{"compound": "B2PSb", "space_group": "R3m", "method": "HSE06 hybrid DFT", "computed E_g (direct) [eV]": 1.720}
{"compound": "MgCN2", "space_group": "C2/m, monoclinic", "method": "HSE06 hybrid DFT", "volume per atom [Å³/atom]": 11}
{"compound": "In4GaAl3As8", "space_group": "I-4m2, tetragonal", "method": "r2SCAN meta-GGA", "remark": "without LO-TO splitting", "ω_max(Γ) [1/cm]": 346}
{"compound": "WNbS2Se2", "space_group": "Amm2, orthorhombic", "method": "rVV10", "volume per atom [Å³/atom]": 21}
{"compound": "Al3PAsSb", "space_group": "Cm, monoclinic", "method": "r2SCAN meta-GGA", "formation energy from the elements [eV atom⁻¹]": -0.5}
{"compound": "Ti2PdAu", "space_group": "Fm-3m, cubic", "method": "HSE06 hybrid DFT", "lowest zone-centre optic mode frequency (negative when imaginary) [1/cm]": -88.50}
{"compound": "CaSnS2", "space_group": "P4/nmm, tetragonal", "system": "started as Pmn21", "method": "vdW-DF3-opt2", "formation energy from the elements [eV atom⁻¹]": -1.4}
{"compound": "bcc W", "system": "+2.25% uniaxial strain along [110]", "expt.": "W (Im-3m): product of resistivity and mean free path = 10.1 10⁻¹⁶ Ω m² (film, by Fuchs' model, Fuchs-Sondheimer fit of resistivity against thickness); unstrained W (Im-3m): plasma energy = 6.41 eV (Drude fit by eye to infrared optical constants)", "method": "r2SCAN meta-GGA", "density of states within about 0.2 eV of the Fermi energy [states/eV per atom]": 0.404, "mean Fermi speed [10⁵ m/s]": 8.461, "direction-averaged Drude plasma frequency [eV]": 7.405, "(ρλ)_avg over directions [10⁻¹⁶ Ω m²]": 9.092, "uniaxial normal stress (compression negative) [GPa]": 7.981}